Computed values

[r2SCAN+SOC] Ag3Cu in P4/nmm, (101) surface, 8.4 Å film: work function = 4.27 eV
[HISS] LiNbO3-type magnesium titanate: computed lowest direct bandgap = 6.199 eV, hole effective mass (harmonic mean over directions) = 2.225 m_0 [observed: MgTiO3 (geikielite, R-3): band gap = 3.7 eV]
[TM] Ti3C2N in C2/m, No. 12, Hf atom occupying a Ti lattice site (HfTi) (site 2 of 2), 1 of 15 replaced (remark: doubtful: it includes the strain energy of another functional's geometry): substitutional energy = 0.10 eV
[r2SCAN] YCu2AlGa in Fmm2, No. 42: mean density of states in a window of roughly ±0.4 eV centred on EF = 0.448 states/eV per atom, ΔE_mix vs. I4/mmm YCu2Ga2 and I4/mmm YCu2Al2 = -2.178 meV per atom
[PET-OMat-S+D3(BJ) (machine-learned potential)] Sc2S3 in Fddd, Sb substituting for S (site 2 of 2), 1 in 24: substitutional energy = 3.60 eV
[PBEsol] CdIn4Sb4S in R3m, (11-20) surface, 9.1 Å film: specific surface energy = 0.36 J/m2
[HSE06] GaAlB2As4 in Amm2, No. 38, Hg atom occupying a Ga lattice site (HgGa), 1 of 4 replaced (remark: doubtful: it includes the strain energy of another functional's geometry): substitutional energy = 1.83 eV
[r2SCAN] HfZr5Ru4 in P4/mmm, Pt substituting for Ru (site 1 of 2), 12.5% Pt: mean density of states in a window of roughly ±0.4 eV centred on EF = 0.601 states/eV per atom
[r2SCAN] (001) Mg5In6Ga surface in Immm, No. 71, 20.2 Å thick layer: work function = 3.98 eV
[BLYP] YCuBi2 in P4/nmm, No. 129 (remark: doubtful: it includes the strain energy of another functional's geometry): E_f = -0.27 eV atom⁻¹
[HSE06] Y2Sc4InN7 in Imm2, No. 44, neutral N-site vacancy (VN) (site 2 of 7), vs. pure elements, 28 atoms/cell (remark: doubtful: it includes the strain energy of another functional's geometry): energy of formation = 2.56 eV
[PBEsol] Sc5Si3 in P63/mcm, No. 193, Hf atom occupying a Sc lattice site (HfSc) (8-fold site), 1 of 30 replaced: mean density of states in a window of roughly ±0.4 eV centred on EF = 0.709 states/eV per atom
[r2SCAN] TiRh2Pd in P4/mmm, No. 123, neutral Ti-site vacancy (VTi), vs. pure elements, 32 atoms/cell: energy of formation = 4.43 eV
[HLE17] BiSeBr in P3m1, sheet, 1 layer (remark: doubtful): E_vac − E_VBM = 7.69 eV
[HSE06] (100) Sr2MgSb2 surface in Cmc21, No. 36, 4.7 Å thick layer: computed VBM–CBM gap = 1.00 eV
[HSE06] dicalcium aluminate in Fmmm, No. 69, Zn atom occupying an Al lattice site (ZnAl) (4-fold site), 1 of 8 replaced: computed largest eigenvalue gap in the neighborhood of the Fermi level = 5.012 eV, computed occupied-unoccupied gap = 0.000 eV
[HSE06+D3] WMoS4 in Pc, No. 7, two-dimensional (2D) nanosheet, 2-layer stack: computed lowest direct bandgap = 2.313 eV, hole effective mass (harmonic mean over directions) = 1.114 m_0 [observed: bulk WMoS4 (alloy, P63/mmc): smallest direct gap = 1.85 eV (photoluminescence)]
[PBEsol] (10-10) AuZn5 surface in P-62m, No. 189, 8.2 Å thick layer (remark: doubtful): mean density of states in a window of roughly ±0.2 eV centred on EF = 0.328 states/eV per atom
[r2SCAN] SrSbO2Cl in Cmcm, (100) surface, 5.6 Å film: specific surface energy = 0.79 J/m2
[PBEsol] Mo2WAl in P4/mmm, No. 123: incompressibility = 232 GPa
[HISS] (110) pyrite-type magnesium peroxide surface, 3.4 Å thick layer: computed VBM–CBM gap = 6.06 eV [observed: MgO2 (Pa-3): optical gap = 4.41 eV (nanostructure, UV-Vis absorption)]
[r2SCAN] SmSeO3Cl in Pnma, No. 62: maximum spin magnetic moment on a single atom = 4.842 Bohr magnetons
[HSEsol] Au2InBi in P-6m2, No. 187: mean density of states in a window of roughly ±0.4 eV centred on EF = 0.305 states/eV per atom
[SOGGA] CoAu2In2 in P3m1, No. 156, Li atom occupying an Au lattice site (LiAu) (11-fold site), 1 of 12 replaced (remark: doubtful: it includes the strain energy of another functional's geometry): substitutional energy = 0.17 eV
[HSE06] (11-20) SrAu6Ge surface in R-3m, No. 166, 10.3 Å thick layer: work function = 4.56 eV
[PBEsol] HfW3C4 in C2/m, (010) surface, 4.7 Å film: specific surface energy = 3.13 J/m2
[r2SCAN] WMo10 in C2/m, No. 12: computed VBM–CBM gap = 0.00 eV
[vdW-DF2] V2MoFe in Fm-3m, No. 225, Ru atom occupying a Fe lattice site (Ru_Fe), 1 of 8 replaced (remark: doubtful: it includes the strain energy of another functional's geometry): substitutional energy = -0.36 eV
[DSH] HBiSe2O6 in Cmc21, No. 36, Mg atom occupying a Bi lattice site (MgBi), 1 of 4 replaced: computed largest eigenvalue gap in the neighborhood of the Fermi level = 3.768 eV, computed occupied-unoccupied gap = 1.974 eV, net spin magnetic moment per cell = 1 Bohr magnetons, maximum spin magnetic moment on a single atom = 0.273 Bohr magnetons
[PBEsol] CsKPdH4 in I-4m2 (remark: doubtful): hole effective mass (harmonic mean over directions) = 7.370 m_0
[r2SCAN] Pd8CuGe2 in Immm, No. 71: mean density of states in a window of roughly ±0.4 eV centred on EF = 0.470 states/eV per atom
[HSE06] Cd3ZnS2Te2 in Pmm2, No. 25, I atom occupying a Te lattice site (ITe) (next to 2 Cd and 2 Zn), 1 of 8 replaced: substitutional energy = 1.15 eV